Calculated properties

Task: estimate the GGA-PBE result for Na2MgC2O6 (#148).
Answer: low-frequency dielectric constant 7.7

Task: estimate the GGA-PBE result for WN2 (Fd-3m) (+3% uniaxial strain along [001]) (remark: doubtful).
Answer: low-frequency dielectric constant 32.2

Task: estimate the GGA-PBEsol result for rock-salt CsBr (Fm-3m).
Answer: low-frequency dielectric constant 5.7
In the lab, CsBr (CsCl structure, Pm-3m) shows a static permittivity of 6.38 (298 K, at 1.6 kHz).

Q: What does GGA-PBE give for antifluorite lithium sulfide (#225)?
A: The low-frequency dielectric constant is 7.7.

Task: estimate the GGA-PBEsol result for AgBiO2 (#194) (remark: doubtful).
Answer: low-frequency dielectric constant 54.8

Q: What does r²SCAN give for zinc-blende aluminum nitride (P = 3 GPa)?
A: The low-frequency dielectric constant is 7.9.
Experimentally, AlN (F-43m) has a static permittivity of 8.07 (film, from the ellipsometric dielectric function).

Task: estimate the GGA-PBE result for sodium niobate (NaNbO3) (#160).
Answer: low-frequency dielectric constant 53.4
In the lab, NaNbO3 (Pbcm) shows a static permittivity of 600 (single crystal).

Q: What does GGA-PBE give for Ba2SnTiO6 (#225) (-2% (001) biaxial strain)?
A: The low-frequency dielectric constant is 37.1.

Task: estimate the GGA-PBE result for wurtzite AlSb (P63mc) (+1.5% shear strain between [11-20] and [0001]) (remark: doubtful).
Answer: low-frequency dielectric constant 13.1
Experimentally, unstrained AlSb (F-43m) has a static permittivity of 12.04.

Task: estimate the GGA-PBEsol result for CdBeSSe (#25).
Answer: low-frequency dielectric constant 9.7

Q: What does GGA-PBEsol give for Sc2O3 (R-3c)?
A: The low-frequency dielectric constant is 20.4.
As measured, Sc2O3 (bixbyite, Ia-3) has a static permittivity of 14.

Q: What does GGA-PBEsol give for ordered AlP0.5As0.5 (#115) (uniaxial [110] strain of +1%) (remark: doubtful)?
A: The low-frequency dielectric constant is 11.1.

Q: What does GGA-PBEsol give for defect chalcopyrite cadmium thioaluminate (P = 6 GPa)?
A: The low-frequency dielectric constant is 8.3.

Task: estimate the GGA-PBEsol result for ordered Sn0.5Si0.5O2 (#65) ((001) plane strained biaxially by +3%, remaining dimensions unchanged).
Answer: low-frequency dielectric constant 14.9

Task: estimate the GGA-PBEsol result for matlockite-type BaFBr (#129) (under uniaxial strain of +2.4% in the [110] direction, other dimensions fixed).
Answer: low-frequency dielectric constant 9.9

Task: estimate the GGA-PBEsol result for ordered Ga0.5Al1.5O3 (#148) (+1% (0001) biaxial strain).
Answer: low-frequency dielectric constant 10.4